HgZn5S6 [Pm, No. 6]; PET-OMat-S (machine-learned potential) (remark: without LO-TO splitting); highest Γ-point phonon frequency 326 cm-1
Nb2MoO6 [P4_2/mnm, No. 136]; PET-OMat-S (machine-learned potential) (remark: doubtful: it relaxed to a cell whose proportions differ from the given one's by over 8%; without LO-TO splitting); highest Γ-point phonon frequency 661 cm-1
Cu2CN2 [I4/mmm, No. 139]; r2SCAN meta-GGA (remark: without LO-TO splitting); highest Γ-point phonon frequency 1999 cm-1
δ-WN [P-6m2], -0.5% biaxial strain in the (11-20) plane; CHGNet 0.3.0 (machine-learned potential) (remark: without LO-TO splitting); highest Γ-point phonon frequency 305 cm-1
ordered Hf0.5Zr0.5S2 [P-4m2, No. 115]; DFT (PBEsol) (remark: without LO-TO splitting); highest Γ-point phonon frequency 375 cm-1
Pb2MgSe2Te [P-3m1], +2.4% uniaxial strain along [0001], other dimensions held; DFT (PBEsol) (remark: without LO-TO splitting); highest Γ-point phonon frequency 207 cm-1
NaLaTe2 [R-3m, No. 166]; DFT (PBEsol) (remark: without LO-TO splitting); highest Γ-point phonon frequency 154 cm-1
MgHgSnGeO6 [R3, No. 146]; SevenNet-l3i5 (machine-learned potential) (remark: without LO-TO splitting); highest Γ-point phonon frequency 612 cm-1
Ru4Ge3Si [R3]; PET-MAD-S 1.6+D3(BJ) (machine-learned potential) (remark: without LO-TO splitting); highest Γ-point phonon frequency 396 cm-1
ordered Sc0.5In0.5N [P4/mmm, No. 123], +3.38% shear strain between [100] and [001]; DFT (PBEsol) (remark: without LO-TO splitting); highest Γ-point phonon frequency 508 cm-1
Pd3Nb2S8 [Pbam]; PET-OMat-S (machine-learned potential) (remark: without LO-TO splitting); highest Γ-point phonon frequency 378 cm-1
Ni2HgSi [P4/mmm, No. 123], at 8 GPa; PET-OMat-S (machine-learned potential) (remark: without LO-TO splitting); highest Γ-point phonon frequency 342 cm-1
S [P3_121, No. 152]; DFT (PBE) (remark: without LO-TO splitting); highest Γ-point phonon frequency 486 cm-1; vs experiment: S (orthorhombic S8, Fddd): highest zone-centre phonon = 470 cm⁻¹ (powder, Raman)
1T-NiTe2 [P-3m1, No. 164], +1.5% biaxial strain in the (10-10) plane, other dimensions held; PBE+D3(BJ) (remark: without LO-TO splitting); highest Γ-point phonon frequency 216 cm-1
Sb [I41/amd]; DFT (PBE) (remark: without LO-TO splitting); highest Γ-point phonon frequency 92 cm-1; vs experiment: Sb (R-3m): highest zone-centre phonon = 150.8 cm⁻¹ (single crystal, 290 K, femtosecond pump-probe reflectivity)
3C-GaP, +1.6% biaxial strain in the (001) plane; DFT (PBE) (remark: without LO-TO splitting); highest Γ-point phonon frequency 336 cm-1; vs experiment: unstrained GaP (zinc blende, F-43m): highest zone-centre phonon = 367 cm⁻¹ (Raman spectroscopy)
PdTe2 [P-3m1], +2.4% biaxial strain in the (0001) plane; CHGNet 0.3.0 (machine-learned potential) (remark: without LO-TO splitting); highest Γ-point phonon frequency 145 cm-1
Hf2ZrCN2 [Imm2, No. 44]; PET-OMAD-S (machine-learned potential) (remark: without LO-TO splitting); highest Γ-point phonon frequency 622 cm-1
ordered In0.5Ga0.5Sb [P3m1, No. 156]; DFT (PBEsol) (remark: without LO-TO splitting); highest Γ-point phonon frequency 204 cm-1
ordered Mg0.5Zn0.5O [P4/mmm, No. 123]; DFT-LDA (remark: without LO-TO splitting); highest Γ-point phonon frequency 517 cm-1
In2GaBAs4 [I-4]; PET-OMAD-S (machine-learned potential) (remark: without LO-TO splitting); highest Γ-point phonon frequency 561 cm-1
LiSbTe2 [P-3m1, No. 164], -1% uniaxial strain along [0001]; MACE-MPA-0 (machine-learned potential) (remark: without LO-TO splitting); highest Γ-point phonon frequency 207 cm-1
Ca2BiTaO6 [I4/m, No. 87]; MACE-MPA-0 (machine-learned potential) (remark: without LO-TO splitting); highest Γ-point phonon frequency 778 cm-1
GeZr2O6 [C222]; DFT (PBE) (remark: without LO-TO splitting); highest Γ-point phonon frequency 946 cm-1
Co3NiAl4 [R3]; PET-OMat-S (machine-learned potential) (remark: without LO-TO splitting); highest Γ-point phonon frequency 396 cm-1
rock-salt ZrN [Fm-3m]; DFT (PBE) (remark: without LO-TO splitting); highest Γ-point phonon frequency 478 cm-1
Ge3C [P2_1/m, No. 11]; DFT (PBE) (remark: without LO-TO splitting); highest Γ-point phonon frequency 659 cm-1
CoPdSi2 [P4mm]; PET-OMat-S (machine-learned potential) (remark: without LO-TO splitting); highest Γ-point phonon frequency 374 cm-1
ordered Mg0.75Zn0.25S [Pm-3m, No. 221]; RPBE (remark: without LO-TO splitting); highest Γ-point phonon frequency 286 cm-1
NbWCN [Pmm2, No. 25], -4.5% biaxial strain in the (010) plane; DFT (PBEsol) (remark: without LO-TO splitting); highest Γ-point phonon frequency 744 cm-1
Cu2SbBi [P-6m2, No. 187]; PET-OMat-S (machine-learned potential) (remark: without LO-TO splitting); highest Γ-point phonon frequency 193 cm-1
Ba3SrTaNbS9 [P3m1, No. 156]; MACE-MPA-0 (machine-learned potential) (remark: without LO-TO splitting); highest Γ-point phonon frequency 424 cm-1